First-principles data

r2SCAN run on RbFeMo2O8 in #164 (remark: with HSE06's ε∞) finished: ω_max(Γ) with LO-TO splitting = 974 1/cm
B3LYP run on monoclinic CuF2 in #14 finished: calculated band gap = 4.53 eV
optB86b-vdW run on Be3Mn4Si3O12S in #218 finished: ΔHf = -2.36 eV/atom
vdW-DF-cx run on tetragonal Mn2B in I4/mcm (remark: in its own antiferromagnetic order) finished: total magnetic moment per atom = 0.00 μB/atom
vdW-DF-cx run on Cr5B3 in I4/mcm finished: volume = 9.0 A^3/atom [measured: volume 9.91 Å³/atom (diffraction)]
r2SCAN-L run on Tl3CuNb2Se12 in #14 finished: volume = 27.9 A^3/atom [measured: volume 26.09 Å³/atom (175 K, diffraction)]
r2SCAN0 run on CdI2-type GeI2 in P-3m1 finished: volume = 37.5 A^3/atom [measured: GeI2 (P-6m2): volume 32.94 Å³/atom (diffraction)]
HSEsol run on EuCdGeSe4 in #40 finished: spin magnetic moment of Eu = 6.93 Bohr magnetons
B3LYP run on ferroselite (FeSe2) finished: bulk modulus B0 = 90 GPa [measured: bulk modulus 114.1 GPa (marcasite, single crystal, 298 K, third-order Birch-Murnaghan fit, K0' fixed at 4.6, single-crystal X-ray diffraction)]
revPBE run on hexagonal LaBr3 in P63/m finished: calculated band gap = 2.85 eV [measured: band gap 5.9 eV]
revPBE run on YbAgGe in P-62m finished: ΔHf = -0.47 eV/atom
r2SCAN with independent particles and r2SCAN's gap run on T′-Nd2CuO4 in I4/mmm, on the r2SCAN structure (remark: at long wavelengths) finished: index of refraction (n) = 2.70, optical birefringence = 0.847
CAM-B3LYP run on Ga2Sn2S5 in #33, geometry optimized with r2SCAN finished: calculated band gap = 4.90 eV [measured: Ga2Sn2S5 (orthorhombic): band gap 2.14 eV]
PBEsol run on Mo3Sb7 in Im-3m finished: cell parameter a = 9.538 Å [measured: a = 9.551 Å (cubic Ir3Ge7-type, powder X-ray diffraction)]
optB86b-vdW run on scheelite-type SrMoO4 in I41/a finished: ΔHf = -2.73 eV/atom [measured: formation enthalpy -1549.3 kJ/mol (tetragonal, 298 K)]
SCAN run on cotunnite-type SrH2 finished: ΔHf = -0.65 eV/atom [measured: formation enthalpy -177 kJ/mol, or -0.611 eV/atom (α, PbCl2 type, 298 K)]
MS2 run on Pt in #225 finished: bulk modulus B0 = 297 GPa [measured: bulk modulus 278.3 GPa (fcc)]
HSE06 run on inverse spinel CoGa2O4 in #74 (remark: of the electrons alone, at long wavelengths) finished: index of refraction (n) = 1.97, optical birefringence = 0.0197 [measured: CoGa2O4 (spinel, Fd-3m): refractive index 1.98 (single crystal, at 800 nm, ellipsometry)]
G0W0@r2SCAN run on Zn3P2S8 in #118, geometry optimized with r2SCAN finished: calculated direct band gap = 4.13 eV [measured: band gap 3.12 eV (optical)]
vdW-DF3-opt2 run on CuAl2O4 in Fd-3m finished: ΔHf = -2.46 eV/atom [measured: formation enthalpy -1823 kJ/mol (298 K)]
HSE06 run on jeppeite (K2Ti6O13) in C2/m finished: cell parameter a = 15.650 Å, lattice parameter b = 3.777 Å, unit-cell edge length c = 9.111 Å, angle β between lattice vectors a and c = 100.10 °
vdW-DF-cx run on tetragonal Ta5Si3 finished: ΔHf = -0.63 eV/atom [measured: formation enthalpy -334.7 kJ/mol, or -0.4336 eV/atom (tetragonal, 298 K)]
HSE06 run on stibnite Sb2S3 finished: calculated band gap = 1.93 eV [measured: band gap 1.72 eV (orthorhombic, 298 K, direct)]
r2SCAN run on natrotantite (Na2Ta4O11) finished: ΔHf = -2.99 eV/atom